Calculations on hexagonal Laves phase YOs2 (+2.4% biaxial strain in the (0001) plane) with PET-OMAD-S (machine-learned potential) yield an energy relative to the unstrained cell of 14.52 meV/atom and a mean in-plane stress, positive in tension of 5.430 GPa.
Calculations on tetragonal Ni2CuGa (P4/mmm) with SCAN+rVV10 yield an energy of formation of -0.27 eV per atom.
Calculations on α-PbO2-type SnO2 (Pbcn) (+2.4% uniaxial strain along [001]) with HSEsol yield a calculated smallest direct gap of 2.921 eV and a median energy of the optical transitions of 10.64 eV. As measured, SnO2 (Pbcn) has a band gap of 3.74 eV (film, optical transmission).
With GGA-PBEsol, we obtain for tetragonal RbMgP (P4/nmm) a mean electron mass of 0.18 electron masses.